| Formula | Symmetry | Case | Functional | Volume per atom [Å^3/atom] | experiment |
|---|---|---|---|---|---|
| trigonal Al$_4$Ti$_8$CN$_3$ | P-3m1 | under biaxial strain of -1% in the (0001) plane | DFT (r2SCAN) | 13.1 | - |
| monoclinic Nb$_3$Ti | P2/m | - | DFT-PBE | 17.9 | - |
| alpha-quartz SiO$_2$ | P3$_2$21 | - | DFT (LDA) | 12.2 | volume = 12.56 Å³/atom (diffraction) |
| Hf3SnS8 | P-3m1 | - | r2SCAN+rVV10 | 22.6 | - |